Calculated properties

Ti6Al2C (Fm-3m) was studied in r2SCAN+D3(BJ), where its mean density of states in a window of roughly ±0.2 eV centred on E_F equals 1.009 states/eV per atom, its spin polarization ratio near the Fermi energy equals -53.94 % and its maximum atom-resolved spin moment equals 0.218 μ_B.
Within HSE12, CaGe2NiRu (I-4m2) is found to have a mean density of states in a window of roughly ±0.2 eV centred on E_F of 0.218 states/eV per atom.
Within DFT (r2SCAN), F6WZn (P312) (remark: doubtful: a missing or small moment may come from starting with too little spin, or none) is found to have a mean density of states in a window of roughly ±0.2 eV centred on E_F of 1.686 states/eV per atom.
AgIn3Ni2 (Cmmm) was studied in rMGGAC, where its mean density of states in a window of roughly ±0.2 eV centred on E_F equals 0.431 states/eV per atom.
Al2Fe3Si (P4/mmm) was studied in DFT (r2SCAN), where its mean density of states in a window of roughly ±0.2 eV centred on E_F equals 0.628 states/eV per atom, its spin polarization ratio near the Fermi energy equals 9.34 % and its maximum atom-resolved spin moment equals 2.563 μ_B.
Within DFT (LDA), MgYCo4 (F-43m) is found to have a mean density of states in a window of roughly ±0.2 eV centred on E_F of 1.479 states/eV per atom, a spin polarization ratio near the Fermi energy of -37.44 % and a maximum atom-resolved spin moment of 0.595 μ_B. Experiment gives it an ordered moment of 1 μB (for Co, spontaneous magnetization per Co atom).
Within hybrid DFT (HSE06), CaPd2Zn2 (I4/mmm) is found to have a mean density of states in a window of roughly ±0.2 eV centred on E_F of 0.296 states/eV per atom.
Within SCC-DFTB (tight binding), Ag (metallic silver) (+1.5% (111) biaxial strain) is found to have a mean density of states in a window of roughly ±0.2 eV centred on E_F of 0.339 states/eV per atom, a Fermi-surface average of v_F of 11.67 10⁵ m/s, an E_strain of 3.366 meV per atom and a direction-averaged in-plane stress σ_ip (positive for tension) of 1.838 GPa.
Within DFT (r2SCAN), hexagonal vanadium disilicide (uniaxial [11-20] strain of +2.4%, laterally clamped) is found to have a mean density of states in a window of roughly ±0.2 eV centred on E_F of 0.532 states/eV per atom, an E_strain of 8.448 meV per atom and a uniaxial tensile stress (negative in compression) of 8.785 GPa.
Within hybrid DFT (HSE06), S5Sn3Te (P3m1) is found to have a mean density of states in a window of roughly ±0.2 eV centred on E_F of 0.123 states/eV per atom.
AlRu3Ta2 (P4/mmm) was studied in DFT (PBEsol), where its mean density of states in a window of roughly ±0.2 eV centred on E_F equals 0.783 states/eV per atom, its shear modulus (VRH average) equals 89.49 GPa, its Young's modulus (Voigt–Reuss–Hill average) equals 240.3 GPa, its single-crystal elastic constant C11 equals 325.8 GPa, its single-crystal elastic constant C12 equals 227.8 GPa and its single-crystal elastic constant C13 equals 200.1 GPa.
Within DFT (LDA), AlNiP (I4/mmm) is found to have a mean density of states in a window of roughly ±0.2 eV centred on E_F of 0.374 states/eV per atom.
Within BLYP, AuCa2Mg (P4/mmm) is found to have a mean density of states in a window of roughly ±0.2 eV centred on E_F of 0.847 states/eV per atom, a Fermi-surface average of v_F of 4.625 10⁵ m/s, a shear modulus (VRH average) of 18.01 GPa, a Young's modulus (Voigt–Reuss–Hill average) of 46.28 GPa, a single-crystal elastic constant C11 of 60.90 GPa and a single-crystal elastic constant C12 of 14.56 GPa.
Within SOGGA, Cr3MnTa2 (R-3m) is found to have a mean density of states in a window of roughly ±0.2 eV centred on E_F of 1.364 states/eV per atom.
Hf2N (dihafnium nitride) (I4_1/amd) (lattice fixed to that of Ti2N) was studied in DFT (LDA), where its mean density of states in a window of roughly ±0.2 eV centred on E_F equals 0.410 states/eV per atom.
Within rev-vdW-DF2, MgNiCuSn (F-43m) is found to have a mean density of states in a window of roughly ±0.2 eV centred on E_F of 0.297 states/eV per atom and a Fermi-surface average of v_F of 9.051 10⁵ m/s.
GaScY (P4/nmm) was studied in DFT (LDA), where its mean density of states in a window of roughly ±0.2 eV centred on E_F equals 1.572 states/eV per atom.
Within hybrid DFT (HSE06), Au2HfMg (Fm-3m) (lattice fixed to that of MgHfPd2) is found to have a mean density of states in a window of roughly ±0.2 eV centred on E_F of 0.370 states/eV per atom and a Fermi-surface average of v_F of 8.046 10⁵ m/s.
AgAu2Ga2 (P-3m1) was studied in hybrid DFT (HSE06) (remark: doubtful: it relaxed to a cell whose proportions differ from the given one's by over 8%), where its mean density of states in a window of roughly ±0.2 eV centred on E_F equals 0.199 states/eV per atom.
Ga2Al3N3P2 (R3m) (at 7.5 GPa) was studied in DFT (PBEsol), where its mean density of states in a window of roughly ±0.2 eV centred on E_F equals 0.114 states/eV per atom.
Within DFT (PBEsol), MoNiRu (P-6m2) is found to have a mean density of states in a window of roughly ±0.2 eV centred on E_F of 1.473 states/eV per atom, a Fermi-surface average of v_F of 2.874 10⁵ m/s, a shear modulus (VRH average) of 71.82 GPa, a Young's modulus (Voigt–Reuss–Hill average) of 198.5 GPa, a single-crystal elastic constant C11 of 418.0 GPa and a single-crystal elastic constant C12 of 237.2 GPa.
HfCr2 (Fd-3m) was studied in WC, where its mean density of states in a window of roughly ±0.2 eV centred on E_F equals 0.582 states/eV per atom.
Y3Pd2Al (P4/mmm) was studied in hybrid DFT (HSE06), where its mean density of states in a window of roughly ±0.2 eV centred on E_F equals 0.466 states/eV per atom.
Ni2SbSn (R-3m) (lattice fixed to that of Au2SnSb) was studied in hybrid DFT (HSE06), where its mean density of states in a window of roughly ±0.2 eV centred on E_F equals 0.481 states/eV per atom and its Fermi-surface average of v_F equals 7.106 10⁵ m/s.